Simulation summary

crystal & symmetry & method & remark & result & measured \\
\hline
LiCa3OsO6 & R-3c & DFT (r2SCAN) & - & spin moment at the Os site 1.32 Bohr magnetons & ordered moment 2.2 μB (for Os, neutron powder diffraction) \\
tetragonal tungsten disilicide & I4/mmm, No. 139 & AM05 & - & shear modulus (isotropic average) 205 GPa; orientation-averaged Young's modulus 479 GPa; effective isotropic Poisson ratio 0.167; elastic modulus C$_{11}$ 451 GPa; elastic modulus C$_{12}$ 134 GPa; elastic modulus C$_{13}$ 104 GPa & shear modulus 204 GPa, Young's modulus 468 GPa, Poisson's ratio 0.14, C11 442.8 GPa, C12 121.7 GPa, C13 81 GPa \\
ZrSeS & P3m1, No. 156 & hybrid DFT (HSE06) & - & computed direct band gap 2.08 eV & - \\
KEuSiS$_{4}$ & P2$_{1}$, No. 4 & r2SCAN0 & - & computed E$_{gap}$ 2.20 eV & band gap 1.72 eV \\
cubic CsSnCl3 & Pm-3m & revPBE & - & atomic volume 37.6 A^3/atom & volume 33.35 Å³/atom (diffraction) \\
iron phosphorus trisulfide & C2/m, No. 12 & r2SCAN0 & - & computed E$_{gap}$ 3.37 eV & - \\
CoTiO3 & R-3 & DFT (r2SCAN) & without LO-TO splitting & highest-frequency Γ mode without LO–TO splitting 679 cm^-1 & highest zone-centre phonon 695 cm⁻¹ (powder, Raman spectroscopy) \\
Th3P4-type La$_{3}$Se$_{4}$ & - & HSEsol & - & Θ$_{D}$ 239 K & Debye temperature 195 K (calorimetric) \\
wurtzite CdS & P63mc & vdW-DF3-opt2 & without LO-TO splitting & highest-frequency Γ mode without LO–TO splitting 290 cm^-1 & CdS (F-43m): highest zone-centre phonon 246 cm⁻¹ (film, 4.1 nm, 100 K, in situ resonant Raman) \\
GdNi & Cmcm, No. 63 & r2SCAN0 & - & unit-cell parameter a 3.657 Å; lattice parameter b 10.279 Å; c 4.360 Å & a = 3.778, b = 10.334, c = 4.238 Å (295 K, on the paper's own axes) \\
cesium germanium triiodide & R3m, No. 160 & vdW-DF3-opt2 & - & atomic volume 41.6 A^3/atom & volume 42.79 Å³/atom (293 K, diffraction) \\
RbAg$_{2}$SbS$_{4}$ & P3$_{2}$21, No. 154 & DFT (PBEsol) & - & ΔH$_{f}$ -0.38 eV atom⁻¹ & - \\